At the r2SCAN meta-GGA level, Be3Mn8B6 in Cmmm, no. 65 shows a bulk modulus of 161 GPa.
At the r2SCAN meta-GGA level, Pd6Lu2BH in Fm-3m, no. 225 shows a net moment of 0.00 μB per atom.
Measurements on GaAgTe2 (I-42d) find a formation enthalpy of -119.6 kJ/mol, or -0.3099 eV/atom (298 K, EMF). According to r2SCAN meta-GGA, chalcopyrite GaAgTe2 has an energy of formation of -0.34 eV per atom.
According to r2SCAN meta-GGA, TlAs in Cmcm, no. 63 has a density of 8.24 g/cm³, a cohesive energy of 2.47 eV/atom and a states at Fermi level of 0.287 per eV per atom.
Experimentally, SnS2 (P-3m1) has a highest zone-centre phonon of 339 cm⁻¹ (single crystal, room-temperature far-infrared reflectivity). According to r2SCAN+rVV10, SnS2 in Ibam has a highest vibration at Γ, without the longitudinal shift of 401 cm⁻¹, a frequency of the strongest Raman line of 355 cm⁻¹, a scattering efficiency of the strongest Raman line above 50 cm⁻¹ of 2952.9 10⁻⁹ per cm and steradian, a scattering efficiency of all the Raman lines above 50 cm⁻¹, longitudinal ones aside of 5195.4 10⁻⁹ per cm and steradian and a share of the strongest Raman line in the area of all above 50 cm⁻¹, longitudinal ones aside of 57 %.
At the r2SCAN meta-GGA level, SnLu2C in P63/mmc, no. 194 shows a density of 9.73 g/cm³, an energy above competing phases of -55 meV/atom, a cohesive energy of 5.60 eV/atom and a states at Fermi level of 0.29 per eV per atom.
According to r2SCAN+rVV10, BiAg2Cs in R-3m, no. 166 has a volume of 34.6 Å³ per atom.
According to r2SCAN meta-GGA, BaPd2Al2 in I4/mmm has a density of 6.11 g/cm³, an energy above competing phases of 63 meV/atom, a cohesive energy of 4.18 eV/atom and a states at Fermi level of 0.46 per eV per atom.
At the r2SCAN+rVV10 level, AgZnMoO5H in Pnma, no. 62 shows a calculated band gap of 2.49 eV.
According to a learned potential, on a structure that the potential relaxed and DFT didn't, Pt3Ba8 in R-3, no. 148 has a volume by a learned potential, on a structure that it relaxed and DFT didn't of 43.61 Å³ per atom, a formation energy by a learned potential, on a structure that it relaxed and DFT didn't of -0.424 eV per atom and an energy above rivals by a learned potential, on a structure that it relaxed and DFT didn't of 56 meV per atom.
According to r2SCAN meta-GGA, V5S4 in I4/m, no. 87 has a share of sunlight that a flat surface absorbs of 42 % and a transmittance of daylight through a film 200 nm thick of 0.0 %.
At the r2SCAN meta-GGA level, Th3OsRhSb3 in P3m1 shows a bulk modulus of 96 GPa.
According to r2SCAN meta-GGA, BeMoLiB2 in I-4m2, no. 119 has an energy of formation of -0.12 eV per atom.
According to G₀W₀@r2SCAN (with r2SCAN's spin-orbit coupling added), InKTe2 in I4/mcm, no. 140 has a calculated least direct gap by G0W0 with spin-orbit coupling of 2.41 eV and a calculated excess of the least direct gap over the band gap by G0W0 with spin-orbit coupling of 0.36 eV.
At the rev-vdW-DF2 level, SnPbI4 in C2/m, no. 12 shows an energy of formation of -0.58 eV per atom.
At the PBEsol with the coupling to phonons level, Be2Rh in I4/mmm, no. 139 shows a Sommerfeld coefficient γ of 1.88 mJ/(mol K²).